Simulation summary

hybrid DFT (HSE06) gives VIr in Cmcm an atomic volume of 13 A^3/atom. Measurements on VIr (P4/mmm) find a volume of 14.00 Å³/atom (diffraction).

PET-OMAD-S (machine-learned potential) predicts that gallium vanadate (GaVO4) in Cmcm has an atomic volume of 11 A^3/atom.

DFT-PBEsol predicts that ScP2 in P6/mmm has an atomic volume of 16 A^3/atom.

EAM (force field) predicts that Ag5Al in P4/mmm (at 1.5 GPa) has an atomic volume of 17 A^3/atom.

hybrid DFT (HSE06) gives HfPd2In in Fm-3m an atomic volume of 18 A^3/atom.

r2SCAN+D3(BJ) gives In2Ga2S3Se in R3m (-1% (0001) biaxial strain) an atomic volume of 24 A^3/atom.

Stillinger-Weber (force field) predicts that HgCd4SeTe4 in R3m (+0.75% (0001) biaxial strain) has an atomic volume of 33 A^3/atom.

BEEF-vdW gives zinc telluride (ZnTe) in P6422 an atomic volume of 27 A^3/atom. Experimentally, ZnTe (F-43m) has a volume of 28.22 Å³/atom (diffraction).

DFT-PBEsol predicts that Cd4S2SeTe in C2/m has an atomic volume of 22 A^3/atom.

DFT-PBEsol predicts that ZnTlAs3O6 in R3 has an atomic volume of 17 A^3/atom.

r2SCAN+SOC gives ordered Ti4Zn0.5Cd0.5 in Cmmm an atomic volume of 17 A^3/atom.

DFT (r2SCAN) gives α-AgGaO2 in R-3m (-3% uniaxial strain along [0001]) an atomic volume of 12 A^3/atom. Experiment gives unstrained AgGaO2 (Pna21) a volume of 13.59 Å³/atom (293 K, diffraction).

r2SCAN+D3(BJ) predicts that cadmium metastannate (CdSnO3) in P21/m (-0.75% strain applied along the [010] axis) has an atomic volume of 15 A^3/atom.

DFT (r2SCAN) predicts that SrAgO2 in C2/m (+1.2% uniaxial strain along [001]) has an atomic volume of 15 A^3/atom.

rev-vdW-DF2 predicts that Cd6ZnS7 in R3m has an atomic volume of 25 A^3/atom.

PET-MAD-S 1.6 (machine-learned potential) predicts that FrCdCl3 in Pm-3m has an atomic volume of 29 A^3/atom.